Computed values

We ran r²SCAN on Ag3AuInSn (space group P3m1) and found that its enthalpy of formation is 0.05 eV atom⁻¹.
When 4H-SiC (at 10 GPa) is calculated with GGA-PBEsol, the average volume per atom is 9.9 A^3/atom. In experiments on SiC (R3m) at ambient pressure, the volume is 10.36 Å³/atom (diffraction).
When RbLi2Sb (space group R-3m) is calculated with GGA-PBEsol, the enthalpy of formation is -0.57 eV atom⁻¹.
We ran HISS on Hf<sub>2</sub>PtS<sub>6</sub> (space group P-3m1) and found that its theoretical direct gap E<sub>g</sub>,dir is 2.628 eV.
We ran PBEsol+DMFT on CoCu<sub>2</sub> (space group P-3m1) and found that its largest local d moment surviving at long times in the paramagnet is 0.968 μB, its largest instantaneous d-shell magnetic moment is 1.646 μB and its quasiparticle mass renormalization is 2.704.
When ZnSiO3 (space group R32) is calculated with PET-OMAD-S (machine-learned potential), the average volume per atom is 8.9 A^3/atom. Experimentally, ZnSiO3 (C2/c) has a volume of 11.05 Å³/atom (diffraction).
When Nb<sub>2</sub>SO<sub>3</sub> (space group Pm) is calculated with r²SCAN+D3(BJ), the enthalpy of formation is -2.11 eV atom⁻¹.
When YLuAl2O6 (space group R-3) is calculated with SevenNet-l3i5 (machine-learned potential), the elastic tensor component C<sub>44</sub> is 56.74 GPa, the polycrystalline Poisson's ratio ν (Hill average) is 0.285, the longitudinal wave speed c<sub>L</sub> in a polycrystal is 6.625 km s⁻¹, the polycrystalline transverse sound velocity is 3.635 km s⁻¹ and the Debye temperature Θ<sub>D</sub> from the average sound velocity is 517.7 K.
When BaPdZnGa (space group Cm) is calculated with LDA, the density of states within about 0.4 eV of the Fermi energy is 0.608 states/eV per atom.
We ran r²SCAN+rVV10 on CaB2HfO6 (space group R-3c) and found that its theoretical VBM–CBM gap is 5.74 eV.
We ran MACE-MPA-0 (machine-learned potential) on SrNb2Si2C (space group P4/mmm) and found that its average volume per atom is 17.8 A^3/atom.
When tetragonal Ag2 Be1 S4 Ti1 (space group I-42m) (uniaxial strain ε = -1% along [100]) is calculated with TPSSh, the theoretical VBM–CBM gap is 1.68 eV.